First-principles data

Within PBEsol, hexagonal gadolinium oxide [P-3m1] is found to have a mean atomic volume of 13.9 Å³/atom. When Gd2O3 (Ia-3) is measured, the volume is 15.70 Å³/atom (diffraction).
AuNiO2 [P6_3/mmc] (uniaxial [1-100] strain of +3%) was studied in MACE-MPA-0 (machine-learned potential), where its ΔE vs. the undeformed cell equals 3.279 meV/atom and its axial stress under uniaxial loading (tensile positive) equals 3.049 GPa.
Cu3Au-type TiZn3 (uniaxial [110] strain of -1%) was studied in PBEsol, where its mean atomic volume equals 14.3 Å³/atom. In experiments on unstrained TiZn3 (Pm-3m), the volume is 15.20 Å³/atom (diffraction).
AgScSe2 [R-3m] was studied in MACE-MPA-0 (machine-learned potential), where its energy relative to the P4/mmm phase equals -80.30 meV/atom.
Li3Bi [P63/mmc] (-1.6% uniaxial strain along [0001]) was studied in PET-OMat-S (machine-learned potential), where its mean atomic volume equals 20.9 Å³/atom.
InGa2AlO6 [R3] (under biaxial strain of -2.4% in the (0001) plane) was studied in SevenNet-0 (machine-learned potential), where its mean atomic volume equals 10.2 Å³/atom.
Within PBEsol, TiMoCo4 [F-43m] is found to have a calculated bandgap of 0.00 eV.
NbTiRu2O8 [P2/m] was studied in PBE, where its density of electronic states g(E) within roughly 0.4 eV on either side of the Fermi level equals 0.669 states/eV per atom.
ordered Hf0.25Ti0.75N [C2/m] (under biaxial strain of -2% in the (100) plane) was studied in PET-OMAD-S (machine-learned potential), where its mean atomic volume equals 9.6 Å³/atom.
LiScMn2O4 [P4/mmm] was studied in SevenNet-l3i5 (machine-learned potential) (remark: not the ground state), where its lowest zone-center optical phonon frequency (negative if imaginary) equals -206.7 1/cm.
Within WC+SOC, ordered In0.5Ga0.5P [P3m1] (under biaxial strain of +1.6% in the (0001) plane) is found to have a calculated bandgap of 0.46 eV. As measured, In0.5Ga0.5P (phase not stated) has a band gap of 1.83 eV (p-type).
Nb3AsP2 [Cm] (Cm order with 50% unlike pairs) was studied in PET-MAD-S 1.6 (machine-learned potential), where its enthalpy of formation equals -1.00 eV/atom.
Fe2MnPt3Ni2 [Cmmm] was studied in WC, where its density of electronic states g(E) within roughly 0.2 eV on either side of the Fermi level equals 0.934 states/eV per atom, its degree of spin polarisation around E_F equals -28.43 % and its maximum atom-resolved spin moment equals 3.146 μ_B.
Within PBEsol, Au2Cu2InSn [I4mm] is found to have a density of electronic states g(E) within roughly 0.2 eV on either side of the Fermi level of 0.296 states/eV per atom.
Cd2ZnS3 [C2] (under biaxial strain of -1% in the (001) plane) was studied in PBEsol, where its CBM effective mass equals 0.13 m_0.
L12 Au3Cu (under biaxial strain of +1% in the (001) plane) was studied in EAM (force field), where its ΔE vs. the undeformed cell equals 1.000 meV/atom and its mean in-plane stress σ_∥ (positive = tensile) equals 0.989 GPa.